Task: estimate the HSE12 result for B3InP2Sb2 (C2, no. 5).
Answer: volume 17.5 Å³ per atom

Task: estimate the r2SCAN meta-GGA result for PtIrNi2Al4 (Pmm2).
Answer: volume 12.9 Å³ per atom

Task: estimate the PET-OMat-S (machine-learned potential) result for NiRuScSn (F-43m, no. 216).
Answer: volume 16.0 Å³ per atom

Q: What does PET-OMAD-S (machine-learned potential) give for AlCu2InS4 (I-42m, no. 121)?
A: The volume is 19.3 Å³ per atom.

Q: What does r2SCAN meta-GGA give for InNbO3 (R3m, no. 160)?
A: The volume is 13.7 Å³ per atom.

Task: estimate the HSE06 hybrid DFT result for rutile VO2 (P42/mnm).
Answer: volume 9.7 Å³ per atom
In experiments on it, the volume is 9.77 Å³/atom (diffraction).

Task: estimate the r2SCAN meta-GGA result for CuFe2Pd4Pt (Cmmm, no. 65) (at a pressure of 16 GPa).
Answer: volume 13.1 Å³ per atom

Q: What does r2SCAN meta-GGA give for AuGaLaZn2 (I4mm, no. 107)?
A: The volume is 20.2 Å³ per atom.

Task: estimate the PET-OMat-S (machine-learned potential) result for CdCsLiSe2 (I-4m2, no. 119).
Answer: volume 29.7 Å³ per atom

Q: What does DFT (PBEsol) give for As2PbZn (I-42d, no. 122) (at a pressure of 2 GPa)?
A: The volume is 25.4 Å³ per atom.

Task: estimate the optB88-vdW result for rhombohedral BaO3Ti (ε_[11-20] = +1.5%, uniaxial).
Answer: volume 13.4 Å³ per atom
Experiment gives unstrained BaO3Ti (R3m) a volume of 12.83 Å³/atom (diffraction).

Q: What does optB88-vdW give for Sb2Sn2Sr (C2/m, no. 12)?
A: The volume is 34.7 Å³ per atom.

Q: What does PET-OMAD-S (machine-learned potential) give for S3SeSr6Te2 (C2, no. 5)?
A: The volume is 30.2 Å³ per atom.

Task: estimate the BEEF-vdW result for SiTa5 (Cmmm, no. 65).
Answer: volume 17.5 Å³ per atom

Task: estimate the DFT (PBEsol) result for HfGe2 (Fddd).
Answer: volume 17.2 Å³ per atom
Experiment gives HfGe2 (Cmcm) a volume of 18.03 Å³/atom (diffraction).

Q: What does r2SCAN meta-GGA give for Al5N3P2 (R-3m)?
A: The volume is 10.9 Å³ per atom.

Task: estimate the vdW-DF3-opt2 result for Cu2O (P43212, no. 96).
Answer: volume 12.6 Å³ per atom
Experimentally, Cu2O (Pn-3m) has a volume of 12.97 Å³/atom (diffraction).

Q: What does r2SCAN meta-GGA give for Zn4SbPN6 (Cm)?
A: The volume is 11.7 Å³ per atom.

Task: estimate the MACE-MPA-0 (machine-learned potential) result for half-Heusler AsCdNa.
Answer: volume 24.2 Å³ per atom
Measurements on AsCdNa (Pnma) find a volume of 22.71 Å³/atom (diffraction).

Q: What does BLYP give for SbSr (P63/mmc, no. 194)?
A: The volume is 39.9 Å³ per atom.

Task: estimate the r2SCAN meta-GGA result for AgTa (P4/mmm, no. 123).
Answer: volume 17.3 Å³ per atom

Task: estimate the r2SCAN meta-GGA result for At4CsFr3 (Im-3m, no. 229).
Answer: volume 54.5 Å³ per atom

Task: estimate the PET-MAD-S 1.6 (machine-learned potential) result for BaMoO8SrW (I-4m2, no. 119).
Answer: volume 18.0 Å³ per atom

Q: What does HSE06 hybrid DFT give for Mo3Sn (P4/mmm)?
A: The volume is 16.4 Å³ per atom.